| Formula | Space group | System | measured | Theory | Remark | Result |
|---|---|---|---|---|---|---|
| rhombohedral bismuth | No. 166 | -1.5% uniaxial strain along [1-100] | - | DFT-HSE06 | - | density of states N(E) averaged over approximately E_F ± 0.2 eV 0.049 states/eV per atom; elastic strain energy 1.395 meV per atom; uniaxial normal stress (compression negative) -0.804 GPa |
| trigonal Y2Pt3PdZn2 | No. 156 | - | - | DFT-r2SCAN | - | intrinsic resistivity at 300 K 15.3 micro-ohm cm |
| trigonal GaB2P3 | No. 156 | - | - | DFT-PBEsol | - | bulk modulus B 124 GPa |
| Co2Al2Si | P-3m1 | +2% uniaxial strain along [0001], other dimensions held | - | DFT-HSE06 | without LO-TO splitting | ω_max(Γ) 384 1/cm |
| tetragonal KAgC2 | No. 123 | - | - | DFT-PBEsol | doubtful: it relaxed to a cell whose proportions differ from the given one's by over 8% | relative permittivity ε_r (electronic contribution, averaged over directions) 3.541; isotropically averaged refractive index n(λ → ∞) 1.882; signed birefringence (n_ε − n_ω) 0.534 |
| tetragonal ScIn2Al | No. 119 | - | - | DFT-HSE06 | - | lowest zone-centre optic mode frequency (negative when imaginary) 80.43 1/cm |
| trigonal ReFePd | No. 156 | on the lattice of ReFeNi | - | DFT-PBEsol | without LO-TO splitting | ω_max(Γ) 365 1/cm |
| rhombohedral Si2GeSn | No. 160 | - | - | DFT-r2SCAN | - | volume 24.1 Å³/atom |
| half-Heusler HfPtGe | - | +3.6% uniaxial strain along [001] | - | PET-OMAD-S (machine-learned potential) | - | lowest zone-centre optic mode frequency (negative when imaginary) 158.6 1/cm; directionally averaged lattice thermal conductivity κ_L at 300 K 14.78 W/(m K); basal-plane (⊥ c) lattice thermal conductivity at T = 300 K 15.02 W/(m K); κ_L along the c axis at 300 K 14.31 W/(m K); isotropic average of the lattice thermal conductivity tensor at 300 K in the absence of isotopic disorder 15.12 W/(m K) |
| monoclinic Zn2As2O7 (zinc pyroarsenate) | No. 12 | at 15 GPa | Zn2As2O7 (C2/c) at ambient pressure: volume = 12.13 Å³/atom (240 K, diffraction) | DFT-HSE06 | - | volume 10.8 Å³/atom |
| NbWMo4 | Cmm2 | - | - | HSE12 | - | calculated VBM–CBM gap 0.00 eV |
| ZrCoNi4 | F-43m | at 2.5 GPa | - | DFT-r2SCAN | - | density of states N(E) averaged over approximately E_F ± 0.2 eV 0.648 states/eV per atom; spin polarisation in the vicinity of the Fermi level -45.59 %; maximum site-projected spin moment 1.835 μB |
| Ta2NiIrPt2Zn2 | C222 | - | - | DFT-PBEsol | without LO-TO splitting | ω_max(Γ) 226 1/cm |
| monoclinic MoTeSe | No. 8 | - | - | r2SCAN+rVV10 | - | mean bond length at the Te site for 3-fold coordination 2.712 Å |
| trigonal Al3In3P4As2 | No. 156 | - | - | DFT-r2SCAN | - | bulk modulus B 75 GPa |
| Cu3Au-type MnNi3 | - | -2% uniaxial strain along [110] | - | HSE12s | doubtful | elastic strain energy -122.7 meV per atom; uniaxial normal stress (compression negative) -2.398 GPa |
| tetragonal TiRh2Ga | No. 139 | - | - | DFT-r2SCAN | - | E_form -0.96 eV per atom |
| Ga3AlSb2As2 | Amm2 | - | - | r2SCANh | doubtful: it includes the strain energy of another functional's geometry | enthalpy of mixing ΔH_mix from the Amm2 end members Ga3AlSb4 and Ga3AlAs4 38.68 meV per atom |
| trigonal SrYAu2Ga2 | No. 164 | - | - | DFT-PBEsol | - | C33 83.10 GPa; C44 27.68 GPa; intraband plasma frequency ω_p (isotropic average) 4.229 eV; intraband plasma frequency ω_p (E ∥ ab) 4.464 eV; Drude ħω_p (c-axis component) 3.717 eV; direction-averaged ρλ 16.43 10⁻¹⁶ Ω m² |
| B19 VPt | Pmma | +4.5% uniaxial strain along [001], other dimensions held | - | DFT-r2SCAN | - | density of states N(E) averaged over approximately E_F ± 0.2 eV 1.057 states/eV per atom; average band velocity magnitude at E_F 3.100 10⁵ m/s; elastic strain energy 32.89 meV per atom; uniaxial normal stress (compression negative) 15.55 GPa |
| tetragonal BaAg2Sn2 | No. 139 | -1.5% biaxial strain in the (100) plane | - | DFT-HSE06 | without LO-TO splitting | ω_max(Γ) 168 1/cm |
| rhombohedral In3Ga2P4Sb | No. 160 | -0.8% biaxial strain in the (0001) plane | - | DFT-r2SCAN | - | lowest zone-centre optic mode frequency (negative when imaginary) 29.07 1/cm |
| cubic Ba2InPO6 | No. 225 | +1.5% biaxial strain in the (001) plane | - | DFT-PBEsol | - | volume 12.4 Å³/atom |
| hexagonal SrCdSi | No. 194 | - | - | PET-OMat-S (machine-learned potential) | - | G_Hill 28.10 GPa; E_Hill 68.48 GPa; C11 105.0 GPa; C12 22.46 GPa; C13 26.36 GPa; C33 40.27 GPa |
| monoclinic Sn3Si5 | No. 8 | - | - | DFT-HSE06 | - | E_form 0.13 eV per atom |
| 1T-vanadium diselenide | - | - | - | r2SCAN+rVV10 | - | volume 20.5 Å³/atom |
| monoclinic Al4PAs3 | No. 6 | - | - | DFT-PBEsol | - | hole effective mass (harmonic mean over directions) 0.315 m0; G_Hill 39.42 GPa; E_Hill 100.8 GPa; Poisson's ratio from the Hill-averaged bulk and shear moduli 0.278; Vickers hardness H_V from an empirical formula 5.953 GPa |
| hexagonal La2PdCuGe2 | No. 187 | - | - | HISS | without LO-TO splitting | ω_max(Γ) 221 1/cm |
| LiGaSe2 | P3m1 | - | - | MS2 | - | E_form -0.85 eV per atom |
| orthorhombic Cs2K2Na3LiTe4 | No. 42 | - | - | vdW-DF2 | doubtful | hole effective mass (harmonic mean over directions) 1.010 m0 |
| rhombohedral Ti2NbW3N6 | No. 146 | - | - | r2SCAN+SOC | - | E_form -0.92 eV per atom |
| tetragonal Cu2Co2PtNi | No. 123 | +1% biaxial strain in the (001) plane | - | DFT-PBEsol | - | calculated VBM–CBM gap 0.00 eV |